Computed values

We ran RPBE on the (0001) surface of NaCo₂O₄ [R3̄m] and found that its Ead of O using RPBE is 3.31 eV.

We ran r2SCAN on yttrium diselenide (YSe₂) [Immm] and found that its E_form is -1.80 eV atom⁻¹.

When Ti₅Mo₂Zn₂C₆ [R3m] is calculated with r2SCAN, the E_form is -0.67 eV atom⁻¹.

When InPS₄ [I4̄] is calculated with r2SCAN, the incompressibility is 22 GPa.

When the (101̄4) surface of Y₂NS [R3̄m] is calculated with r2SCAN, the surface energy γ is 0.89 J/m^2.

We ran r2SCAN on cobalt(II) pyrovanadate (Co₂V₂O₇) [P1̄] and found that its η_OER is 0.33 V, its ΔG_O* − ΔG_OH* is 1.56 eV, its OH* binding free energy ΔG_OH is 1.30 eV and its absolute deviation of the OH* → O* reaction free energy from 1.6 eV is 0.04 eV.

We ran r2SCAN on Ti₈C₃N₄ [R3̄m] and found that its crystal density is 5.07 g/cm^3, its energy relative to competing phases is 25 meV per atom, its atomization energy per atom is 6.80 eV atom⁻¹ and its density of states at the Fermi level is 0.26 per eV per atom.

We ran r2SCAN on Sc₃Zr₃In₂ [R3̄m] and found that its E_form is -0.30 eV atom⁻¹.

We ran r2SCAN+rVV10 on the (001) surface of LiBa₂Th₂ONF₈ [I4̄m2] and found that its ionization potential (semilocal DFT) is 6.03 eV and its semi-local DFT electron affinity (EA) is 2.13 eV.

When π-samarium orthoborate [C2/c] is calculated with HSE06 (remark: 4f levels left out), the calculated minimum direct band gap is 6.83 eV and the calculated SOC-corrected band gap is 6.80 eV.

When the (101̄4) surface of Ba₂SrMgTa₂O₉ [P6₃/mmc] is calculated with r2SCAN, the ionization energy is 5.14 eV.

We ran r2SCAN on TiMnFe4Si2 [R-3m] and found that its magnetic moment is 0.38 μ_B/atom.

When the (001) surface of Ir10Pt2Au16Be10Cd2Al5 [I4/m] (slab: large) is calculated with r2SCAN, the H adsorption energy (r2SCAN) is 0.09 eV, the O adsorption energy (r2SCAN) is 2.11 eV and the r2SCAN adsorption energy of H relative to that of O is -2.02 eV.

We ran GW (G₀W₀@r2SCAN) on dibismuth tetroxide (BiO₂) [C2/c] (start: r²SCAN) and found that its calculated energy band gap is 2.53 eV. In experiments on it, the band gap is 2.0 eV (powder).

We ran r2SCAN on Sr₆Ru₅O₁₈ [P2₁/c] and found that its average volume per atom is 12.5 Å³ per atom.

When Fe₃Co₃As [R3̄m] is calculated with PBEsol, the average volume per atom is 12.6 Å³ per atom.